First-principles data

According to optB88-vdW, cubic Ba4Au3Ge20 (space group Pm-3n) has a formation energy of -0.35 eV/atom.
At the HSE06 level, Magnéli phase tetratitanium heptoxide shows a lattice constant a of 5.596 Å, a lattice constant b of 6.984 Å, a lattice constant c of 7.081 Å, a cell angle α of 64.29 degrees, a cell angle β of 71.42 degrees and a cell angle γ of 75.62 degrees. In the lab, Ti4O7 (P-1) shows a = 5.593 Å (X-ray diffraction, on the paper's own axes).
At the RPBE level, rock-salt CrN (space group Fm-3m) shows an isotropic shear modulus of 150 GPa, an isotropic Young's modulus of 370 GPa and an isotropic Poisson's ratio of 0.233. In experiments on it, the Young's modulus is 400 GPa (B1-NaCl). In experiments on CrN (Fm-3m), the Poisson's ratio is 0.22 (film).
According to rev-vdW-DF2, perovskite YTiO3 (space group Pnma) has a formation energy of -3.43 eV/atom.
At the r2SCAN level, CsCl-type rhodium aluminide shows a lattice constant a of 2.982 Å. When it is measured, a = 2.99 Å (CsCl type).
According to optB88-vdW, inverse spinel NFO (space group Imma) has a volume of 10.2 Å³/atom.
At the LAK level, tetragonal lanthanum oxychloride shows a lattice constant a of 4.160 Å and a lattice constant c of 7.001 Å. In the lab, it shows a = 4.109, c = 6.865 Å (PbFCl type).
At the BLYP level, orthorhombic chromium(III) oxychloride (space group Pmmn) (remark: it relaxed far from the starting structure) shows a formation energy of -1.71 eV/atom. When CrOCl (Pmmn) is measured, the formation enthalpy is -566.47 kJ/mol (298 K).
According to revPBE+D3, B2 NiAl (space group Pm-3m) has a bulk modulus of 180 GPa. As measured, it has a bulk modulus of 158 GPa.
According to r2SCAN+U, ZnCr2O4 (space group Fd-3m) (remark: the highest of several; with HSE06's ε∞) has a LO phonon at Γ of 716 cm⁻¹.
According to r2SCAN0, cubic BZO (remark: of the electrons alone, at long wavelengths) has a refractive index of 2.01 and a birefringence of 0.000.
According to rVV10, honeycomb sodium iridate (remark: without LO-TO splitting) has a highest zone-center phonon of 511 cm-1.